Computed values

Q: What does DFT-r2SCAN give for GaIrLi2 (space group F-43m)?
A: The mean density of states in a window of roughly ±0.2 eV centred on E_F is 0.276 states/eV per atom and the average v_F is 8.707 10⁵ m/s.

Q: What does DFT-PBEsol give for CHfN2Ti2 (space group I4mm) (under biaxial strain of +2.4% in the (001) plane)?
A: The mean density of states in a window of roughly ±0.2 eV centred on E_F is 0.356 states/eV per atom, the elastic strain energy is 23.12 meV per atom and the half-trace of the in-plane stress tensor (compression negative) is 14.35 GPa.

Q: What does DFT-r2SCAN give for GaSb (gallium antimonide) (space group P4/mmm)?
A: The mean density of states in a window of roughly ±0.2 eV centred on E_F is 0.431 states/eV per atom.

Task: estimate the PBE+D3(BJ) result for TaPtTe4 (space group C2/m) (at 4 GPa).
Answer: mean density of states in a window of roughly ±0.2 eV centred on E_F 0.587 states/eV per atom

Task: estimate the rSCAN result for AsCu2PPb (space group P4mm) (pressurized to 8 GPa).
Answer: mean density of states in a window of roughly ±0.2 eV centred on E_F 0.321 states/eV per atom

Q: What does DFT-r2SCAN give for CdCuS2 (space group R3m)?
A: The mean density of states in a window of roughly ±0.2 eV centred on E_F is 0.583 states/eV per atom and the average v_F is 3.709 10⁵ m/s.

Measurements on BaMn2P2 (I4/mmm) find an ordered moment of 4.2 μB (for Mn, give or take 0.1, at a low temperature).
Task: estimate the WC result for BaMn2P2 (space group P-3m1).
Answer: mean density of states in a window of roughly ±0.2 eV centred on E_F 0.722 states/eV per atom, spin polarization ratio near the Fermi energy 7.00 % and maximum atom-resolved spin moment 1.774 μ_B

Q: What does DFT-PBE give for VTi2GeSi5 (space group I4mm) (on the lattice of VW2GeSi5)?
A: The mean density of states in a window of roughly ±0.2 eV centred on E_F is 0.652 states/eV per atom.

Task: estimate the DFT-PBE result for Al2As4GaSc (space group I4/mmm) (in the unit cell of ScInAl2As4).
Answer: mean density of states in a window of roughly ±0.2 eV centred on E_F 0.448 states/eV per atom

Q: What does DFT-r2SCAN give for BiCaFHg (space group P4/nmm)?
A: The mean density of states in a window of roughly ±0.2 eV centred on E_F is 0.136 states/eV per atom.

Q: What does DFT-r2SCAN give for Ba2CuO6W (space group I4/mmm)?
A: The mean density of states in a window of roughly ±0.2 eV centred on E_F is 0.244 states/eV per atom.

Task: estimate the DFT (LDA) result for CoMnNi (space group P3m1).
Answer: mean density of states in a window of roughly ±0.2 eV centred on E_F 1.807 states/eV per atom, average v_F 1.834 10⁵ m/s, spin polarization ratio near the Fermi energy 20.58 % and maximum atom-resolved spin moment 1.990 μ_B

When SrRuO3 (Pnma) is measured, the ordered moment is 1.4 μB (for Ru, neutron powder diffraction).
Q: What does DFT-r2SCAN give for cubic SRO?
A: The mean density of states in a window of roughly ±0.2 eV centred on E_F is 0.227 states/eV per atom, the spin polarization ratio near the Fermi energy is -64.41 % and the maximum atom-resolved spin moment is 1.451 μ_B.

Task: estimate the DFT-PBEsol result for VWCN (space group Pmm2).
Answer: mean density of states in a window of roughly ±0.2 eV centred on E_F 0.131 states/eV per atom

Q: What does MS2 give for cubic NbO3Sr?
A: The mean density of states in a window of roughly ±0.2 eV centred on E_F is 0.247 states/eV per atom.

Task: estimate the DFT (LDA) result for δ′-Ti2N (space group I41/amd).
Answer: mean density of states in a window of roughly ±0.2 eV centred on E_F 0.411 states/eV per atom

Task: estimate the DFT-PBE result for CoFeNi2 (space group Pmm2) (+0.5% uniaxial deformation along [001]).
Answer: mean density of states in a window of roughly ±0.2 eV centred on E_F 1.027 states/eV per atom, average v_F 2.631 10⁵ m/s, spin polarization ratio near the Fermi energy -70.37 %, maximum atom-resolved spin moment 2.783 μ_B, elastic strain energy 0.183 meV per atom and uniaxial stress (tension positive) 1.114 GPa

Q: What does optB88-vdW give for InMn2O6Sc (space group P-3m1) (spin-restricted)?
A: The mean density of states in a window of roughly ±0.2 eV centred on E_F is 0.686 states/eV per atom.

Q: What does WC give for MoNi (space group P4/mmm)?
A: The mean density of states in a window of roughly ±0.2 eV centred on E_F is 1.181 states/eV per atom, the average v_F is 3.695 10⁵ m/s, the ħω_p (directional average) is 6.706 eV, the Drude plasma frequency for light polarized in the basal plane is 7.145 eV, the intraband plasma frequency ω_p (E ∥ c) is 5.726 eV and the ρ × λ (directional average) is 5.566 10⁻¹⁶ Ω m².

Task: estimate the DFT-PBEsol result for CoFeIr2Ti4 (space group R-3m).
Answer: mean density of states in a window of roughly ±0.2 eV centred on E_F 0.667 states/eV per atom, spin polarization ratio near the Fermi energy 43.21 % and maximum atom-resolved spin moment 1.270 μ_B

Q: What does r²SCAN+rVV10 give for Al3Co2CuW2 (space group Pmmm) (under biaxial strain of +1.5% in the (100) plane)?
A: The mean density of states in a window of roughly ±0.2 eV centred on E_F is 0.795 states/eV per atom.

Task: estimate the GFN1-xTB (tight binding) result for ordered Sn0.125Ge0.625Si0.25 (space group R3m) (under biaxial strain of -1.5% in the (0001) plane).
Answer: mean density of states in a window of roughly ±0.2 eV centred on E_F 0.087 states/eV per atom, elastic strain energy 4.709 meV per atom and half-trace of the in-plane stress tensor (compression negative) -1.962 GPa

Q: What does vdW-DF-cx give for δ-CuTi (+3.6% uniaxial deformation along [100]) (remark: doubtful: the average over energy may be far from the value at the Fermi level itself, and can even change the other way)?
A: The mean density of states in a window of roughly ±0.2 eV centred on E_F is 1.133 states/eV per atom.

Q: What does DFT-PBEsol give for LiZn2 (space group P6/mmm)?
A: The mean density of states in a window of roughly ±0.2 eV centred on E_F is 0.262 states/eV per atom, the average v_F is 9.932 10⁵ m/s, the Voigt–Reuss–Hill shear modulus is 32.75 GPa, the E_Hill is 82.70 GPa, the elastic stiffness coefficient c11 is 134.9 GPa and the elastic stiffness coefficient c12 is 40.22 GPa.